In2SnS5 (space group P1, no. 1), Al_In (site 1 of 2), 1 in every 8 substituted | DFT-PBEsol | theoretical max. energy gap near E_F: 1.387 eV | theoretical occupied-unoccupied gap: 1.387 eV
NaAuSe2 (space group P21/c) | DD-RSH-CAM | theoretical max. energy gap near E_F: 1.698 eV | theoretical occupied-unoccupied gap: 1.698 eV
strontium orthogermanate (space group P21/c, no. 14), Si_Ge, 1 in every 4 substituted | LC-ωPBE | theoretical max. energy gap near E_F: 11.29 eV | theoretical occupied-unoccupied gap: 11.29 eV
Cs2SrMgBi2 (space group P-4m2, no. 115), Ag_Mg, 1 in every 4 substituted | DFT-HSE06 | theoretical max. energy gap near E_F: 0.656 eV | theoretical occupied-unoccupied gap: 0.000 eV | net spin magnetisation per cell: 1 μ_B | max. atomic spin moment m_s: 0.129 μ_B
Fr2NaTlF6 (space group Fm-3m, no. 225), O_F, dopant: O, 16.7% | AM05 | theoretical max. energy gap near E_F: 3.093 eV | theoretical occupied-unoccupied gap: 0.000 eV
HfSnSSe3 (space group P1, no. 1), Sb_Se (site 2 of 3), 1 in every 18 substituted | HSE06+D3(BJ) | theoretical max. energy gap near E_F: 0.316 eV | theoretical occupied-unoccupied gap: 0.000 eV
stannite-type copper zinc tin sulfide, Ru_Sn, 1 in every 4 substituted | r²SCAN0+SOC | theoretical max. energy gap near E_F: 1.934 eV | theoretical occupied-unoccupied gap: 1.934 eV
delafossite silver indium oxide, Mn_In, 1 in every 7 substituted | DFT-HSE06 (remark: doubtful) | theoretical max. energy gap near E_F: 1.547 eV; vs expt.: undoped AgInO2 (α, delafossite, R-3m): band gap 1.9 eV
zirconium vanadate (space group Pa-3, no. 205), Hf_V, 1 in every 8 substituted | DFT-PBEsol | theoretical max. energy gap near E_F: 2.453 eV | theoretical occupied-unoccupied gap: 0.000 eV; vs expt.: undoped ZrV2O7 (Pa-3): optical gap 2.05 eV (ceramic, 298 K, UV-vis absorption)
magnesium orthosilicate (space group Cmc21, no. 36), Sc_Mg (4-fold site), 1 in every 12 substituted | DFT-HSE06 | theoretical max. energy gap near E_F: 5.663 eV | theoretical occupied-unoccupied gap: 0.785 eV | net spin magnetisation per cell: 1 μ_B | max. atomic spin moment m_s: 0.608 μ_B; vs expt.: undoped Mg2SiO4 (forsterite, Pnma): band gap 8.7 eV (300 K, normal-incidence specular reflectance)
AgHg2AlTe4 (space group I-42m, no. 121), Zn_Hg, 1 in every 8 substituted | DFT-HSE06 | theoretical max. energy gap near E_F: 1.035 eV | theoretical occupied-unoccupied gap: 1.035 eV
BeCu2I4 (space group I-42m) | DFT-HSE06 | theoretical max. energy gap near E_F: 3.728 eV | theoretical occupied-unoccupied gap: 3.728 eV
Cd3Zn3SSe5 (space group P3m1, no. 156), Ga_Cd (site 3 of 3), 1 in every 9 substituted | DFT-r2SCAN | theoretical max. energy gap near E_F: 0.959 eV | theoretical occupied-unoccupied gap: 0.000 eV
Hg2Mo2O7 (space group P-1, no. 2), Cd_Hg (site 2 of 2), 1 in every 8 substituted | DFT-r2SCAN | theoretical max. energy gap near E_F: 2.059 eV | theoretical occupied-unoccupied gap: 2.059 eV
Sn2Pt2S7Se (space group Pm), P substituting for S (site 7 of 7), 1 in 14 | r²SCAN+D3(BJ)-ATM | theoretical max. energy gap near E_F: 0.788 eV | theoretical occupied-unoccupied gap: 0.000 eV
3R-cuprous aluminate, W_Cu, 1 in every 16 substituted | HSEsol (remark: doubtful) | theoretical max. energy gap near E_F: 1.288 eV
elpasolite-type K2LiFeF6 (space group Fm-3m, no. 225), F_i (q = 0), 30 atoms per supercell | DFT-HSE06 | theoretical max. energy gap near E_F: 1.591 eV | theoretical occupied-unoccupied gap: 1.387 eV | net spin magnetisation per cell: 14 μ_B | max. atomic spin moment m_s: 4.241 μ_B
Cs2Sb2Al2O7 (space group P-3m1, no. 164), K_Cs, 1 in every 6 substituted | DFT-PBEsol | theoretical max. energy gap near E_F: 3.575 eV | theoretical occupied-unoccupied gap: 3.575 eV
MgLaNO (space group Pmc21) | DFT-HSE06 | theoretical max. energy gap near E_F: 2.056 eV | theoretical occupied-unoccupied gap: 2.056 eV
Cu2HgSnS4 (space group Pmn21, no. 31) | DFT-HSE06 | theoretical max. energy gap near E_F: 0.903 eV | theoretical occupied-unoccupied gap: 0.903 eV; vs expt.: Cu2HgSnS4 (I-42m): band gap 0.9 eV (powder, diffuse reflectance)
calcite-type ferric borate, Zn_Fe, 1 in every 8 substituted | r²SCAN+rVV10 | theoretical max. energy gap near E_F: 1.367 eV | theoretical occupied-unoccupied gap: 0.000 eV
orthorhombic potassium cyanide (space group Pmmn, no. 59), O_N, 1 in every 8 substituted | DFT-PBEsol | theoretical max. energy gap near E_F: 4.050 eV | theoretical occupied-unoccupied gap: 0.255 eV
ordered Ga0.125Al0.875P0.375As0.625 (space group Pm, no. 6), Zn_Al (site 6 of 7), 1 in every 14 substituted | r²SCAN+D3(BJ)-ATM | theoretical max. energy gap near E_F: 1.544 eV | theoretical occupied-unoccupied gap: 0.000 eV
zinc metastannate (space group Pnc2, no. 30) | mBEEF | theoretical max. energy gap near E_F: 1.581 eV | theoretical occupied-unoccupied gap: 1.581 eV; vs expt.: ZnSnO3 (R-3): band gap 3.7 eV (powder, optical absorption)